According to HISS, TaWSe4 (Pmma) has a calculated band gap of 0.00 eV.
According to HSE06, the (100) surface of Mg5In2Ga (I4/mmm) (4.5 Å film) has a calculated band gap of 0.00 eV.
According to optB88-vdW, Zr2TiS4Se2 (Cm) has a calculated band gap of 0.34 eV.
At the DD-RSH-CAM level, AgBSe2 (I-42d) shows a calculated band gap of 2.80 eV.
According to HSE06@PBE, WMoSSe3 (P2_1/m) has a calculated band gap of 1.32 eV.
According to r2SCAN+D3(BJ), In3BiSSeTe4 (Cm) has a calculated band gap of 0.00 eV.
At the HSE06 level, the (110) face of Ti3WIr2 (P4/mmm) (8.8 Å thick film) shows a calculated band gap of 0.00 eV.
According to HSE12, CuIn2PSe2 (I-4m2) has a calculated band gap of 1.11 eV.
At the HSE06 level, BaIr2As2 (I4/mmm) shows a calculated band gap of 0.00 eV.
At the r²SCAN level, Lu2AuCu (Pmc21) shows a calculated band gap of 0.00 eV.
At the HSE06 level, the (11-20) face of Cd3ZnS3Te (R3m) (8.3 Å thick film) shows a calculated band gap of 2.52 eV.
At the r2SCAN+D3(BJ) level, a sheet of YFBr2 (P63/mmc) (3 layers) shows a calculated band gap of 4.41 eV.
At the PBEsol level, Pb2CdHgSn4Se8 (P2/m) shows a calculated band gap of 0.00 eV.
At the r2SCAN+SOC level, Sr3In4Ge2 (C2/m) shows a calculated band gap of 0.00 eV.
According to HSE06, the (110) face of MoNiCu2 (P4mm) (9.1 Å thick film) has a calculated band gap of 0.00 eV.
According to GW (G0W0 from HSE06), PbZnSe2 (P6_3mc) has a calculated band gap of 1.41 eV.
At the r2SCAN+rVV10 level, ScNiSi3 (Cmmm) shows a calculated band gap of 0.00 eV.
According to HSE06, FrScSe2 (P6_3/mmc) has a calculated band gap of 2.26 eV.
At the HSE06 level, Pb2Sn2S3Se (R-3m) shows a calculated band gap of 0.23 eV.
According to HSE06, Ni6CuAgSnPb11 (Pm) has a calculated band gap of 0.00 eV.
As measured, MoTe2 (P63/mmc) has an optical gap of 1.1 eV (nanostructure, 1 layer, absorption spectrum). According to HSE12, a sheet of MoTe2 (molybdenum(IV) telluride) (P-6m2) (thickness 1 layer) has a calculated band gap of 1.63 eV.
According to HSE06, the (110) surface of K3BP2 (C2/c) (12.3 Å film) has a calculated band gap of 1.93 eV.
At the HISS level, the (001) surface of Ca3Ga4Si2 (C2/m) (16.5 Å film) shows a calculated band gap of 0.00 eV.
According to r2SCAN-L, Ta2Mo (P4/nmm) has a calculated band gap of 0.00 eV.
According to r2SCAN+rVV10, CoCuAl (P2_1/m) has a calculated band gap of 0.00 eV.
According to GW (G0W0 from HSE06), ScTaO4 (Cmmm) has a calculated band gap of 4.57 eV.
According to HISS, the (101) face of Ta5Mn4Fe (P4/mmm) (8.9 Å thick film) has a calculated band gap of 0.00 eV.
According to HSE06@PBE, the (11-20) surface of MgZnSSe (R3m) (6.0 Å film) has a calculated band gap of 3.52 eV.
According to r2SCANh, HgAlGaSe2Te2 (C2) has a calculated band gap of 1.92 eV.
At the rev-vdW-DF2 level, RuAg2S2F4 (C2/m) shows a calculated band gap of 0.00 eV.
When LiCu3TiTe4 (P-43m) is measured, the band gap is 1.34 eV (powder, diffuse reflectance). According to PBEsol, LiCu3TiTe4 (P-43m) has a calculated band gap of 0.99 eV.
According to HSE06, the (100) face of RbClF (I4/mmm) (7.9 Å thick film) has a calculated band gap of 3.96 eV.